How well do first-principles methods describe Cu2WSe4 (P-42m)?

### Lattice constant a
| source | value | notes |
|---|---|---|
| r2SCAN+rVV10 | 5.522 Å | calculated |
| expt. | 5.531 Å | powder XRD |

### Lattice constant c
| source | value | notes |
|---|---|---|
| r2SCAN+rVV10 | 5.515 Å | calculated |
| expt. | 5.552 Å | powder XRD |